SnCu₂CdTe₃Se [Cm, monoclinic]
functional: GGA-PBEsol
mean atomic volume: 28 A^3/atom

ordered In₁.₅Al₀.₅S₃ [Cm, monoclinic], strained +1.2% in shear between [100] and [010]
functional: CHGNet 0.3.0+D3(BJ) (machine-learned potential)
remark: doubtful: the cells may differ in a second way, such as a distortion that only some of them made, so their differences needn't come from the stated change
lowest optical phonon frequency at Γ (imaginary shown as negative): 19.52 cm^-1

ZrPSe [Immm]
functional: PET-OMat-S (machine-learned potential)
bulk modulus K: 100 GPa

ZnBe₃Se₄ [P4̄3m, cubic], under 5 GPa pressure
functional: GGA-PBEsol
mean atomic volume: 17 A^3/atom

Mg2Cd5Se2Te5 [R3m]
functional: GGA-PBEsol
computed direct band gap: 0.444 eV

ZnHg₃MgTe₅ [R3m, rhombohedral], uniaxial ε_[112̄0] = +2.4%, ε⊥ = 0
functional: HSE
computed direct band gap: 0.439 eV

Ba3Bi2 [P-3m1]
functional: DD-RSH-CAM
computed band gap Eg: 0.7 eV

YPd2Sn [Fm-3m]
functional: LDA
remark: without LO-TO splitting
highest-frequency Γ mode without LO–TO splitting: 179 cm^-1

RhSrKF₆ [P312, trigonal], (112̄0)-plane biaxial strain: +0.5%
functional: r²SCAN
unit-cell edge length a: 5.856 Å
c: 5.070 Å
ρ_calc: 3.810 g/cm³
nearest-neighbor distance averaged over all atoms: 2.105 Å
shortest K–X distance (X in the first shell): 2.508 Å
longest center-to-vertex distance in the K coordination polyhedron: 2.512 Å

Rb2AgRhH6 [P-3m1], -1.5% biaxial strain in the (0001) plane
functional: r2SCAN+D3(BJ)-ATM
mean atomic volume: 15 A^3/atom

Hg₂Cd₃MgS₆ [P3m1, trigonal], -0.8% axial strain in the [112̄0] direction
functional: r²SCAN
mean atomic volume: 25 A^3/atom

Mg₄K₂Cs₂SbAs₃ [I4mm, tetragonal], (001)-plane biaxial strain: -1.5%
functional: GGA-PBEsol
computed direct band gap: 1.055 eV

bismuth tungstate [Aea2, orthorhombic], under 4 GPa pressure
functional: DD-PBE0+SOC
computed direct band gap: 3.109 eV

ZrSSe [P2₁/m, monoclinic], (100)-plane biaxial strain: +0.75%
functional: optPBE-vdW
energy relative to the unstrained structure: 1.079 meV/atom
average in-plane stress (σxx + σyy)/2 (tensile > 0): 0.974 GPa

Au₃Pt₂ [R3̄m, rhombohedral], (0001)-plane biaxial strain: -2%
functional: r²SCAN
lowest optical phonon frequency at Γ (imaginary shown as negative): 23.22 cm^-1

YHSeS [Pm, monoclinic]
functional: r2SCAN+D3(BJ)
mean atomic volume: 23 A^3/atom

Au₂C [P6₃/mmc, hexagonal]
functional: GGA-PBEsol
E_f: 1.4 eV/atom

MnVCaP₂ [I4̄m2, tetragonal]
functional: GGA-PBEsol
E_f: -0.8 eV/atom

tialite (aluminum titanate), +1% axial strain in the [001] direction
functional: GLLB-SC
computed direct band gap: 5.397 eV

cobalt monoboride [Pnma, orthorhombic]
functional: BLYP
mean atomic volume: 8 A^3/atom
experimental value: volume 7.86 Å³/atom (diffraction)

In2Ga3NAs4 [R3m], +3% biaxial strain in the (0001) plane
functional: r2SCAN+rVV10
mean atomic volume: 23 A^3/atom

SnHfCu [P6₃mc, hexagonal]
functional: HSE
computed band gap Eg: 0.0 eV

Pt2AuZn [Pmm2], on the lattice of Pt2CuZn
functional: rSCAN
density of states within about 0.2 eV of the Fermi energy: 0.360 states/eV per atom
⟨vF⟩: 7.209 10⁵ m/s

BiPt₄Dy₄Sb₃ [P4̄3m, cubic]
functional: GGA-PBEsol
ρ_calc: 11.75 g/cm³
nearest-neighbor distance averaged over all atoms: 2.827 Å
unit-cell edge length a: 6.567 Å
average nearest-neighbor distance around Sb (CN = 4): 2.828 Å
average nearest-neighbor distance around Bi (CN = 4): 2.893 Å